ferroelectric NbLiO3 [R3c, rhombohedral]; DFT (PBEsol); mean κ_lat (T = 300 K): 4.006 W/m·K; lattice contribution to the thermal conductivity normal to the c axis at 300 K: 3.586 W/m·K; c-axis lattice thermal conductivity at 300 K: 4.845 W/m·K; orientation-averaged phonon thermal conductivity at 300 K for isotopically pure material: 4.011 W/m·K; vs measured: thermal conductivity 4.18 W/(m K), thermal conductivity 4.5 W/(m K) (single crystal, in the basal plane, 300 K), thermal conductivity 4.4 W/(m K) (single crystal, along c, 300 K)
Sn2ZnBeAs4 [I-4, tetragonal]; PET-OMat-S+D3(BJ) (machine-learned potential); V/N: 23.5 A^3/atom
RhNaSe2 [R3m, rhombohedral]; DFT (PBEsol) (remark: doubtful: two programs disagree under PBEsol); orientationally averaged effective hole mass (harmonic average): 1.667 mₑ
CdRbPBr3Cl3 [P1, triclinic]; PET-OMAD-S (machine-learned potential) (remark: without LO-TO splitting); highest optical phonon frequency at Γ: 398 cm^-1
RbAgTiF6 [P312]; AM05; V/N: 19.3 A^3/atom
wurtzite InAs [P6_3mc, hexagonal], -3% biaxial strain in the (0001) plane; DFT (r2SCAN); calculated smallest valence-to-conduction band gap at the same k-point: 0.158 eV; vs measured: InAs (wurtzite, P63mc): band gap 0.48 eV (nanostructure, 10 K, polarized photocurrent spectroscopy)
KBrF2 [R-3m, rhombohedral]; DFT (r2SCAN); electron effective mass: 1.08 mₑ
CrB-type YSi, +3% biaxial strain in the (100) plane, other dimensions held; WC; N(E) within ~0.2 eV of EF: 0.589 states/eV per atom; Fermi-surface average of vF: 4.072 10⁵ m/s
GaIn2Zr [I4/mmm, tetragonal]; PET-OMat-S (machine-learned potential) (remark: without LO-TO splitting); highest optical phonon frequency at Γ: 183 cm^-1
SiO2 [Cc]; DFT (PBEsol); Hill shear modulus: 22.83 GPa; E_VRH: 47.94 GPa; Poisson's ratio (Hill): 0.050; longitudinal wave velocity of the polycrystalline aggregate: 4.740 km/s; transverse acoustic velocity vT in polycrystalline form: 3.263 km/s; vs measured: SiO2 (amorphous): shear modulus 32 GPa (293 K), Young's modulus 73 GPa (bulk), Poisson's ratio 0.17, transverse speed of sound 3.76 km/s; SiO2 (amorphous, fused quartz): longitudinal speed of sound 5.96 km/s
RhPt2Zr2Y [I4mm, tetragonal]; rev-vdW-DF2; N(E) within ~0.4 eV of EF: 0.803 states/eV per atom
Cu2BaAs2 [P4/nmm, tetragonal], +2.4% shear strain between [001] and [100]; PET-OMAD-S (machine-learned potential); strain-induced change in total energy: 1.702 meV/atom; shearing stress: 1.216 GPa
2H-WSe2, +1% uniaxial strain along [11-20], other dimensions held; GFN1-xTB (tight binding); calculated bandgap energy: 1.36 eV; vs measured: unstrained WSe2 (P63/mmc): band gap 1.2 eV (indirect)
GaTiB [P-6m2, hexagonal], -0.5% biaxial strain in the (0001) plane; DFT (r2SCAN); V/N: 12.1 A^3/atom
GaAgSe2O8 [C2/m, monoclinic], -1% biaxial strain in the (001) plane; DFT (r2SCAN); static dielectric constant κ: 8.7
SnZn2Ge2O8 [C2/m, monoclinic]; DFT (r2SCAN); electron effective mass: 0.27 mₑ